DFT results

Formula  Symmetry  Case  Theory  Calculated energy band gap [eV]  expt.
Ba2As  Fm-3m  (110) surface, 16.4 Å film  WC  0.00  -
hexagonal LaH3O3  -  (0001) slab, thickness t = 9.5 Å  HISS  6.18  -
CaMg2Cu4  -  (100) thin film, ~13 Å thick, indexed on the ordered crystal's axes, outermost Cu replaced by Ag  DFT-HSE06  0.00  -
Co3Zn  R-3m  (11-20) surface, 6.3 Å film  DFT-HSE06  0.00  -
BaMgPH  P4/nmm  -  HSE03  2.05  -
WTiSiGe3  C2, #5  -  DFT-HSE06  0.00  -
delafossite AgAlO2  R-3m, #166  (10-10) slab, thickness t = 5.8 Å  r2SCAN+rVV10  0.00  bulk AgAlO2 (R-3m): optical gap 3.6 eV (powder, diffuse reflectance)
Mg6Zn2SeS5Te2  Fmm2, #42  -  DFT-r2SCAN  1.89  -
Pb3SnSe4  I4/mmm, #139  (100) slab, thickness t = 6.1 Å  DFT-r2SCAN  1.46  -
LaCo2  P6/mmm  (11-20) surface, 3.9 Å film  DFT-PBEsol  0.00  -
BiF3  P-3c1, #165  (0001) slab, thickness t = 3.6 Å  PBEsol+D3  3.50  -
Cu2GaAlS4  Fmm2, #42  -  DFT-HSE06  2.23  -
Rb2PdN2O4Cl2  Cmce, #64  (001) slab, thickness t = 11.6 Å  DFT-HSE06  3.75  -
Ag2CdGeTeS3  P1  -  DFT-HSE06  1.67  -
HfPt2S6  R-3, #148  -  GW (G0W0@PBEsol)  2.01  -
NaLi2Nb3Rh3In3  Imm2, #44  -  DFT-HSE06  1.09  -
Ba2Ca2Cd2AsPBi2  Cm, #8  -  DFT-PBEsol  0.21  -
Ba2SrAg  Pnma, #62  -  vdW-DF-cx  0.00  -
Hf2TaSn2Se10  C2/m, #12  -  r2SCAN+D3(BJ)  0.00  -
ordered CaGa1.5Al0.5  Cm, #8  (010) slab, thickness t = 6.7 Å  DFT (LDA)  0.00  -
YCuO3  Pbcm, #57  (010) slab, thickness t = 18.2 Å  DFT-HSE06  1.96  -
TaNbAgS4  P3m1  -  rVV10  0.00  -
ordered Mg0.5Zn0.5Se  Pmn2_1, #31  (100) slab, thickness t = 6.1 Å  DFT-r2SCAN  2.88  -
Ga2Ti2O7  P2_1/c, #14  (010) slab, thickness t = 9.8 Å  DFT-HSE06  4.37  -